PBEsol gives BIn₂Ir₂ [Immm, No. 71] a formation energy per atom of -0.21 eV atom⁻¹. r2SCAN predicts that Ag₃Bi₂FrRb₂ [R3̄m, No. 166] has a formation energy per atom of -0.34 eV atom⁻¹. PBEsol gives Al₃NiRhRu [P4mm, No. 99] a density of states within about 0.2 eV of the Fermi energy of 0.281 states/eV per atom, a VRH shear modulus G of 113.0 GPa, a modulus of elasticity (Hill average) of 285.2 GPa, a C11 of 326.8 GPa, a C12 of 135.2 GPa and a C13 of 128.9 GPa. PBEsol predicts that CNi₂Si₂Y₂ [C2/m, No. 12] (1.5 GPa) has a V/N of 14.9 Å³/atom. r2SCAN+D3(BJ) predicts that F₁₂MgSb₂ [P1̄, No. 2] has a volumetric mass density of 4.236 g/cm^3, a mean nearest-neighbour distance of 1.900 angstrom, a cell length a of 4.975 angstrom, a unit cell dimension b of 5.353 angstrom and an avg. distance from Sb to its 6 NNs of 1.901 angstrom. PET-OMat-S (machine-learned potential) predicts that In3Ga3P4Sb2 [P3m1] (+1.5% shear strain between [11-20] and [1-100]) (remark: without LO-TO splitting) has a highest optical phonon frequency at Γ of 337 cm⁻¹. GAM predicts that BaPtInSn2 [Imm2] has a density of states within about 0.2 eV of the Fermi energy of 0.461 states/eV per atom. PBEsol predicts that GeRu₅ [P2/m, No. 10] has a V/N of 13.6 Å³/atom. N12 predicts that Sr3Ca3Pt3Ag2Au [C2] (+2.4% biaxial strain in the (100) plane) has a density of states within about 0.4 eV of the Fermi energy of 0.429 states/eV per atom, an elastic strain energy of 8.182 meV per atom and an average in-plane normal stress (+ tensile, − compressive) of 2.093 GPa. PBEsol gives Cd₃Mg₃S₄Te₂ [P3m1, No. 156] a CBM effective mass of 0.15 m0. r2SCAN predicts that La₂O₃ [Pnma, No. 62] has a formation energy per atom of -3.61 eV atom⁻¹. Measurements on La2O3 (A-type, P-3m1) find a formation enthalpy of -1793.7 kJ/mol (298 K). OFR2 gives Ag₂Ga₂GeO₆ [C2/m, No. 12] (3 GPa) a V/N of 12.3 Å³/atom. HISS predicts that Au₂LuRh [P4/mmm, No. 123] (remark: without LO-TO splitting) has a highest optical phonon frequency at Γ of 162 cm⁻¹. r2SCAN predicts that AlCV₂ MAX phase [P6₃/mmc, No. 194] (+4.5% uniaxial deformation along [11̄00]) has a lowest Γ-point phonon frequency excluding acoustic modes (imaginary reported as negative) of 110.2 cm⁻¹. HSE06 gives wolframite-type MgMoO₄ (4 GPa) a calculated Eg (direct) of 4.125 eV. In the lab, MgMoO4 (C2/m) at ambient pressure shows a band gap of 4.97 eV (single crystal, optical absorption edge). PBEsol predicts that ordered MgS₀.₄Se₀.₂Te₀.₄ [Cm, No. 8] has a V/N of 27.1 Å³/atom.